Computed values

YGa2 (P6/mmm), Al substituting for Ga, 1 in 16 / vdW-DF-cx / density of states N(E) averaged over approximately E$_F$ ± 0.4 eV: 0.473 states/eV per atom
GePdPt$_7$Si$_7$ (Pm), neutral silicon monovacancy (site 4 of 5), 32-atom cell / rev-vdW-DF2 / density of states N(E) averaged over approximately E$_F$ ± 0.4 eV: 0.245 states/eV per atom
RuAl (ruthenium aluminide) (R$\bar{3}$m) / DFT (PBEsol) / density of states N(E) averaged over approximately E$_F$ ± 0.4 eV: 0.730 states/eV per atom / isotropically averaged Drude plasma energy: 7.791 eV / ħω_p,ab: 7.782 eV / Drude plasma energy ħω_p along the c axis: 7.810 eV / ρ$_{0λ}$ averaged over transport directions: 5.638 10⁻¹⁶ Ω m² / resistivity–mean free path product in the basal plane: 5.652 10⁻¹⁶ Ω m²
AsNb$_3$P$_2$ (Imm2) / DFT (r2SCAN) / density of states N(E) averaged over approximately E$_F$ ± 0.4 eV: 0.239 states/eV per atom
MoN$_2$Ta (P$\bar{3}$m1) / DFT (r2SCAN) / density of states N(E) averaged over approximately E$_F$ ± 0.4 eV: 0.378 states/eV per atom
O$_6$Pb$_2$TaZr (P4/mmm) / DFT (r2SCAN) / density of states N(E) averaged over approximately E$_F$ ± 0.4 eV: 0.385 states/eV per atom
honeycomb sodium iridate / MS2 / density of states N(E) averaged over approximately E$_F$ ± 0.4 eV: 0.367 states/eV per atom / electron spin polarization in an energy window around E$_F$: -56.99 % / maximum local spin moment: 0.624 μ_B; vs measured: ordered moment 0.22 μB (single crystal, for Ir, single-crystal neutron diffraction)
Fe$_2$MnNi$_9$ (P4/mmm), gold on the nickel site (site 2 of 4), 11.1% Au / DFT (PBE) / density of states N(E) averaged over approximately E$_F$ ± 0.4 eV: 0.725 states/eV per atom / electron spin polarization in an energy window around E$_F$: -47.52 % / total spin magnetic moment of the cell: 14.35 μ_B / maximum local spin moment: 3.507 μ_B
CuAlTe$_2$ (copper aluminum ditelluride) (R$\bar{3}$m) / DFT (PBEsol) / density of states N(E) averaged over approximately E$_F$ ± 0.4 eV: 0.396 states/eV per atom
C$_4$NbTi$_3$ (Pmmm) / DFT (PBE) / density of states N(E) averaged over approximately E$_F$ ± 0.4 eV: 0.241 states/eV per atom
Ti2HfCN2 (P3m1), under +1% of biaxial strain in the (0001) plane / DFT (PBE) / density of states N(E) averaged over approximately E$_F$ ± 0.4 eV: 0.356 states/eV per atom
AgAl$_2$NiRu (I4mm), neutral nickel-on-ruthenium antisite, 25-atom cell / DFT (PBE) / density of states N(E) averaged over approximately E$_F$ ± 0.4 eV: 0.441 states/eV per atom
HfO$_5$W (Pm), nitrogen on the oxygen site (site 5 of 5), 1 in 20 / DFT (r2SCAN) (remark: doubtful) / density of states N(E) averaged over approximately E$_F$ ± 0.4 eV: 0.167 states/eV per atom
Nb$_2$Zr (Fd$\bar{3}$m) / DFT (PBEsol) / density of states N(E) averaged over approximately E$_F$ ± 0.4 eV: 1.553 states/eV per atom
C14 Laves phase KAu2 (P63/mmc) / DFT (PBE) / density of states N(E) averaged over approximately E$_F$ ± 0.4 eV: 0.249 states/eV per atom
Al$_3$CuPt (P$\bar{3}$m1) / rSCAN / density of states N(E) averaged over approximately E$_F$ ± 0.4 eV: 0.171 states/eV per atom